First-principles data

At the QSGW level, KMg4PAs2 (P4/mmm) (at 4 GPa) shows a computed smallest direct gap of 1.755 eV.
According to optPBE-vdW, Y2RuZnC (P4/mmm) (-2% biaxial strain in the (100) plane) has a volume of 19 Å³/atom.
According to TASK, GaAlPSb (P-4m2) has an electron effective mass of 0.22 m_e.
At the r2SCAN level, AgSbS2 (Pnma) (-0.5% isotropic strain within the (010) plane) shows a volume of 24 Å³/atom. Experiment gives unstrained AgSbS2 (C2/c) a volume of 23.17 Å³/atom (diffraction).
According to PBEsol, BAl3P3As (P3m1) has a hole mass (harmonic mean over directions) of 0.333 m_e, a shear modulus (Hill average) of 46.28 GPa, a Young's modulus (Hill average) of 118.5 GPa, an elastic constant C11 of 147.2 GPa and an elastic constant C12 of 55.94 GPa.
According to r2SCAN, Mg3Sn3S2Te4 (P4mm) has a formation energy of -0.6 eV/atom.
According to HSE06, KRhF6 (R-3) (+1% biaxial strain in the (10-10) plane) (remark: doubtful: the cells may differ in a second way, such as a distortion that only some of them made, so their differences needn't come from the stated change) has a computed band gap of 1.9 eV.
At the PBEsol level, SrMgAg5 (I-4m2) shows an elastic constant C33 of 129.0 GPa, an elastic constant C44 of 21.93 GPa, a Poisson's ratio (Hill average) of 0.340, a longitudinal speed of sound in a polycrystal of 3.698 km/s, a transverse speed of sound in a polycrystal of 1.820 km/s and an elastic Debye temperature of 224.2 K.
According to rVV10, CH4N2S (P2_12_12) has a density of 1.482 g/cm³, a mean distance to the nearest neighbour of 1.151 Å, a lattice constant a of 3.990 Å, a lattice constant b of 7.784 Å, a lattice constant c of 5.491 Å and a mean distance from the S site to its first shell of neighbours of 1.716 Å.
At the r2SCAN level, Sr2Cu2GaGe3 (Amm2) shows a formation energy of -0.4 eV/atom.
According to WC, BeMnS2 (I-42d) (at a pressure of 1.5 GPa) has a magnetic moment of 0.0 μB/atom.
At the HSE06+D3 level, BaIn2O4 (R-3m) (applied [1-100]–[11-20] shear of +5.4%) shows a computed band gap of 2.4 eV. Experiment gives unstrained BaIn2O4 (monoclinic, P21/c) a band gap of 2.8 eV (powder, diffuse reflectance).
According to r²SCAN+D3(BJ)+SOC, Sr2IrPt3In4 (P-4m2) (at a pressure of 3 GPa) has a density of states within about 0.2 eV of the Fermi level of 0.481 states/eV per atom.
At the PET-MAD-S 1.6 (machine-learned potential) level, Cd5Mg3Se6Te2 (R3m) shows an elastic constant C44 of 14.59 GPa, a Poisson's ratio (Hill average) of 0.340, a longitudinal speed of sound in a polycrystal of 3.718 km/s, a transverse speed of sound in a polycrystal of 1.830 km/s and an elastic Debye temperature of 198.1 K.
At the HSE06 level, Cu2In2Te3S (C2) (+0.8% [001] uniaxial strain) shows a computed smallest direct gap of 1.024 eV, an energy relative to the unstrained cell of 0.159 meV/atom and a uniaxial stress, positive in tension of 0.225 GPa.
At the r²SCAN+D3(BJ)-ATM level, Si2C3 (Imma) (+1.6% isotropic strain within the (010) plane) shows a volume of 11 Å³/atom.
At the PET-OMat-S (machine-learned potential) level, CoCu2In3 (P-3m1) shows a bulk modulus of 91 GPa.
At the PBEsol+DMFT level, Ni4Ag3 (I4/mmm) shows a largest lasting moment of a d shell in the paramagnet of 0.367 μB, a largest instantaneous moment of a d shell of 1.019 μB and a mass enhancement of the quasiparticles of 2.545.
At the TM level, Al2SnSe (I-42d) shows an electron effective mass of 0.34 m_e.
At the PBEsol level, RbSbF4 (C2) shows an electron effective mass of 1.53 m_e.
At the HSE06 level, rhombohedral LaGaO3 (R-3c) shows a computed smallest direct gap of 5.613 eV. When LaGaO3 (Pnma) is measured, the band gap is 4.4 eV.
At the r²SCAN+rVV10 level, PdGeS2Se (C2/m) (-0.75% isotropic strain within the (010) plane) shows a hole mass (harmonic mean over directions) of 1.371 m_e, an energy relative to the unstrained cell of 0.479 meV/atom and a mean in-plane stress, positive in tension of -0.358 GPa.
At the HSE06+D3(BJ) level, C10H8Cl2AgI2N2 (P-1) (-1.2% biaxial strain in the (001) plane) shows a density of states within about 0.4 eV of the Fermi level of 0.100 states/eV per atom, an energy relative to the unstrained cell of 0.290 meV/atom and a mean in-plane stress, positive in tension of -0.301 GPa.
At the LDA level, Ta3CrW2C3 (P3m1) shows a density of states within about 0.2 eV of the Fermi level of 0.408 states/eV per atom.